When Pb4S3Se (#166) is calculated with PET-MAD-S 1.6 (machine-learned potential), the formation energy is -0.70 eV per atom.
We ran DFT-PBEsol on δ-Ni2Al3 and found that its volume is 13.5 Å³ per atom.
We ran MACE-MPA-0 (machine-learned potential) on Sn2Al2Ni7 (#187) (remark: without LO-TO splitting) and found that its highest zone-center phonon frequency is 290 cm⁻¹.
We ran CHGNet 0.3.0+D3(BJ) (machine-learned potential) on GaAlSb2 (R3m) (+2.25% shear strain between [1-100] and [11-20]) (remark: without LO-TO splitting) and found that its highest zone-center phonon frequency is 273 cm⁻¹.
We ran DFT-PBE on In2Ni2Sc (#129) and found that its net magnetic moment is 0.00 μB per atom.
When Si2TiO6 (#164) is calculated with r2SCAN+rVV10, the calculated band gap is 1.20 eV.
When PbPdF4 (I4/mcm) is calculated with DFT-PBE (remark: doubtful), the hole mass (harmonic mean over directions) is 4.157 m_e.
We ran DFT (r2SCAN) on Au2SiP2 (#63) (at 4.5 GPa) and found that its volume is 18.9 Å³ per atom.
When Mo3Ag (#221) is calculated with DFT-PBE (remark: without LO-TO splitting), the highest zone-center phonon frequency is 225 cm⁻¹.
Experiment gives ZnTe (F-43m) a bulk modulus of 50.9 GPa. We ran DFT-PBE on zinc telluride (ZnTe) (#216) and found that its bulk modulus is 45 GPa.
When HfSiCSn (#160) (at 3 GPa) is calculated with DFT-PBE, the volume is 17.7 Å³ per atom.
We ran PET-OMat-S (machine-learned potential) on Cu4Pt (#166) and found that its shear modulus (Hill average) is 61.50 GPa, its Young's modulus (Hill average) is 163.6 GPa, its elastic constant C11 is 270.7 GPa, its elastic constant C12 is 114.5 GPa, its elastic constant C13 is 105.3 GPa and its elastic constant C33 is 252.9 GPa.
When TiSiC2 (#160) is calculated with rev-vdW-DF2, the volume is 11.8 Å³ per atom.
In experiments on BiMgK (P4/nmm), the Debye temperature is 212 K (single crystal, calorimetric, T^3 term of heat capacity). We ran PBEsol+SOC on BiMgK (#129) and found that its elastic constant C44 is 9.84 GPa, its Poisson's ratio (Hill average) is 0.242, its longitudinal speed of sound in a polycrystal is 2.863 km/s, its transverse speed of sound in a polycrystal is 1.671 km/s and its elastic Debye temperature is 171.7 K.
When In2TeSe (#160) is calculated with PBE+D3(BJ) (remark: doubtful), the density is 5.615 g/cm³.
When In2NP (#115) is calculated with revPBE, the shear modulus (Hill average) is 34.89 GPa, the Young's modulus (Hill average) is 90.58 GPa, the elastic constant C11 is 131.7 GPa, the elastic constant C12 is 36.64 GPa, the elastic constant C13 is 58.87 GPa and the elastic constant C33 is 101.0 GPa.
When ZnTlPt2 (#123) is calculated with DFT-PBEsol, the density of states within about 0.2 eV of the Fermi level is 0.452 states/eV per atom and the mean Fermi velocity is 5.306 10⁵ m/s.
Experimentally, BP (F-43m) has a volume of 11.77 Å³/atom (diffraction). When boron phosphide (BP) (#194) is calculated with rVV10, the volume is 16.5 Å³ per atom.
When SnGeSi2O8 (Pm) (-0.75% biaxial strain in the (001) plane) is calculated with DFT (LDA), the calculated smallest direct gap is 2.210 eV.
We ran rVV10 on iron(III) bromide (FeBr3) (#148) (+1.2% biaxial strain in the (0001) plane) and found that its net magnetic moment is 0.00 μB per atom.
We ran PET-OMAD-S (machine-learned potential) on TeMoO6 (#99) and found that its volume is 14.3 Å³ per atom.
When SbTaF8 (#10) is calculated with PBE0@PBE, the calculated band gap is 4.65 eV.
We ran DFT-PBEsol on AuCoMg4Li2 (#166) (+1.2% uniaxial strain along [0001]) and found that its density of states within about 0.2 eV of the Fermi level is 0.530 states/eV per atom, its energy relative to the unstrained cell is 0.772 meV/atom and its uniaxial stress, positive in tension is 1.304 GPa.
We ran PBE+SOC on InSc2N3 (#164) and found that its calculated band gap is 1.05 eV.
Experiment gives Fe0.5Ni0.5 (alloy, Fm-3m) an ordered moment of 2.54 μB (single crystal, for Fe, 300 K, disordered, neutron scattering). We ran DFT (r2SCAN) on NiFe (#166) and found that its density of states within about 0.2 eV of the Fermi level is 0.844 states/eV per atom, its mean Fermi velocity is 3.800 10⁵ m/s, its spin polarisation near the Fermi level is -68.47 % and its largest spin moment on one atom is 2.777 μB.
We ran PET-OMAD-S (machine-learned potential) on InAlO3 (#161) (+0.8% biaxial strain in the (0001) plane) and found that its volume is 10.3 Å³ per atom.
When 1T-hafnium diselenide (+3% biaxial strain in the (0001) plane) is calculated with PET-OMat-S+D3(BJ) (machine-learned potential), the energy relative to the unstrained cell is 18.41 meV/atom and the mean in-plane stress, positive in tension is 3.833 GPa.
We ran WC on marcasite-type nickel diarsenide (+0.8% biaxial strain in the (001) plane) and found that its density of states within about 0.2 eV of the Fermi level is 0.411 states/eV per atom, its energy relative to the unstrained cell is 1.179 meV/atom and its mean in-plane stress, positive in tension is 1.339 GPa.
When ZnMg5O6 (#12) is calculated with DFT-PBEsol, the lowest optical phonon at the zone centre (negative if imaginary) is 138.9 cm⁻¹, the mean electronic relative permittivity is 3.444 and the long-wavelength refractive index (mean over directions) is 1.856.
When Ni5Pt (#10) (+1.5% uniaxial strain along [010]) is calculated with DFT-PBE, the longest distance from Ni to its first shell of neighbours is 2.644 Å and the mean transverse strain is -0.491 %.
In experiments on AlGaO3 (alloy, R-3c), the band gap is 6.45 eV (film, XPS energy-loss onset). We ran HSE06@PBE on AlGaO3 (#8) (+1.6% biaxial strain in the (001) plane, other dimensions held) and found that its calculated band gap is 4.50 eV.
When copper gallium diselenide (CuGaSe2) (#123) (+1.5% uniaxial strain along [001]) is calculated with DFT-PBEsol (remark: doubtful), the mean transverse strain is -0.292 %.